optB88-vdW+U predicts that Gd$_{2}$Mn$_{2}$Si$_{5}$Ge (Amm2, no. 38) has a density of states within about 0.2 eV of the Fermi level of 0.545 states/eV per atom, a spin polarisation near the Fermi level of -5.97 % and a largest spin moment on one atom of 6.888 μB.
PBEsol gives HfIr (P4/mmm, no. 123) (on the lattice of NbIr) a lowest optical phonon at the zone centre (negative if imaginary) of 128.7 cm⁻¹.
SCAN0 predicts that ZnAl$_{2}$SnN$_{4}$ (I$\bar{4}$, no. 82) has a calculated band gap of 4.00 eV.
PBEsol predicts that YAgS$_{2}$ (C2, no. 5) has a lowest optical phonon at the zone centre (negative if imaginary) of 53.20 cm⁻¹, a mean electronic relative permittivity of 8.134 and a long-wavelength refractive index (mean over directions) of 2.852.
r2SCAN gives BaHfAs$_{2}$O$_{8}$ (C2/m, no. 12) (on the lattice of BaTiAs2O8) a calculated smallest direct gap of 4.956 eV.
r2SCAN gives Li$_{3}$NbS$_{3}$Te (R3m, no. 160) (+1% biaxial strain in the (0001) plane) a strain normal to the (0001) plane of -1.084 %.
r2SCAN+SOC gives MoW$_{3}$ (Immm, no. 71) (on the lattice of TaW3) a density of states within about 0.2 eV of the Fermi level of 0.425 states/eV per atom and a mean Fermi velocity of 7.016 10⁵ m/s.
PBEsol predicts that SrCd5 (P6/mmm) has a density of 7.330 g/cm³, a mean distance to the nearest neighbour of 3.001 Å, a lattice constant a of 4.903 Å, a lattice constant c of 7.069 Å and a mean distance from the Cd site to its first shell of neighbours of 3.247 Å.
PBEsol predicts that Mg$_{4}$N$_{2}$BrI (R$\bar{3}$m, no. 166) has an elastic Debye temperature of 439.1 K.
PET-OMAD-S (machine-learned potential) gives Cs$_{2}$RbTlCl$_{4}$ (I4/mmm, no. 139) (+1% uniaxial strain along [001]) a lowest optical phonon at the zone centre (negative if imaginary) of -55.43 cm⁻¹.
HSE06 gives ZrScPd$_{4}$Zn$_{6}$ (I4mm, no. 107) a volume of 15.8 Å³/atom.
optB88-vdW predicts that Mg$_{2}$Y (I4/mmm, no. 139) (remark: without LO-TO splitting) has a highest zone-center phonon of 203 cm-1.
r2SCAN gives TiIrCdAl (F$\bar{4}$3m, no. 216) a formation energy of -0.51 eV/atom.
PBEsol gives SrSc2TiO6 (P-3m1) a lowest optical phonon at the zone centre (negative if imaginary) of -220.8 cm⁻¹, a mean electronic relative permittivity of 5.559 and a long-wavelength refractive index (mean over directions) of 2.358.
HSE06 predicts that In$_{6}$GaP$_{2}$As$_{5}$ (R3m, no. 160) has a calculated smallest direct gap of 0.389 eV.
PBEsol predicts that TaNbSi3C5 (P3m1) has a lowest optical phonon at the zone centre (negative if imaginary) of 60.22 cm⁻¹, a resistivity from phonons at 300 K (in the basal plane) of 105.5 μΩ cm, a resistivity from phonons at 300 K (along c) of 414.8 μΩ cm, an electron-phonon coupling constant λ of 0.939 and an electrons' mean free path at 300 K of 1.974 nm.
r2SCAN gives AuAs (Cmcm, no. 63) (on the lattice of AuSb) (remark: without LO-TO splitting) a highest zone-center phonon of 147 cm-1.
PBEsol predicts that K$_{2}$BaSnI$_{6}$ (R3, no. 146) (+0.8% uniaxial strain along [11-20]) has an energy relative to the unstrained cell of 0.084 meV/atom and a uniaxial stress, positive in tension of 0.073 GPa.
HSE12 gives SrLaAg$_{2}$Ga$_{2}$ (P$\bar{3}$m1, no. 164) (+2.4% uniaxial strain along [11-20]) (remark: doubtful) an energy relative to the unstrained cell of 3.842 meV/atom.
r2SCAN gives K4ZnSb2 (R-3m) (-2% biaxial strain in the (10-10) plane) (remark: without LO-TO splitting) a highest zone-center phonon of 294 cm-1.
rSCAN predicts that NaBeAs (P4/nmm, no. 129) has a calculated smallest direct gap of 1.809 eV.
PBEsol+DMFT gives NbPd2Pt (P4/mmm) a largest lasting moment of a d shell in the paramagnet of 0.473 μB, a largest instantaneous moment of a d shell of 1.789 μB and a mass enhancement of the quasiparticles of 1.258.
HSE06 gives RbCdYBr$_{3}$Cl$_{3}$ (P1, no. 1) a formation energy of -1.91 eV/atom.
PBEsol gives BaNiZnBr$_{6}$ (P312, no. 149) a magnetic moment of 0.22 μB/atom.
HSE06 gives Sr2PtCu (R3m) (on the lattice of Sr2NiCu) a calculated band gap of 0.00 eV.
HSE06 gives CrSe (chromium(II) selenide) (P6$_{3}$/mmc, no. 194) a density of states within about 0.4 eV of the Fermi level of 0.313 states/eV per atom, a spin polarisation near the Fermi level of 99.96 % and a largest spin moment on one atom of 3.927 μB. Experimentally, it has an ordered moment of 2.9 μB (powder, for Cr, in the basal plane, neutron diffraction).
vdW-DF-cx+U predicts that EuPd$_{2}$Pt$_{2}$Ag (Imm2, no. 44) has a density of states within about 0.2 eV of the Fermi level of 0.707 states/eV per atom, a spin polarisation near the Fermi level of 13.82 % and a largest spin moment on one atom of 6.663 μB.
HSE06+D3(BJ) predicts that LiS$_{8}$ (P$\bar{1}$, no. 2) (at 6 GPa) has a calculated band gap of 0.00 eV.
HISS gives Ta$_{3}$Hg (Pm$\bar{3}$n, no. 223) (remark: without LO-TO splitting) a highest zone-center phonon of 240 cm-1.
r2SCAN predicts that In$_{2}$Sb$_{2}$S$_{3}$Se$_{3}$ (R3m, no. 160) has an electron effective mass of 0.27 m_e.
PET-MAD-S 1.6 (machine-learned potential) gives Nb2W3Mo4 (P-3m1) (+1% biaxial strain in the (0001) plane, other dimensions held) (remark: without LO-TO splitting) a highest zone-center phonon of 214 cm-1.
r2SCAN+rVV10 gives SrMgAg$_{2}$Si$_{2}$ (P$\bar{3}$m1, no. 164) a formation energy of -0.22 eV/atom.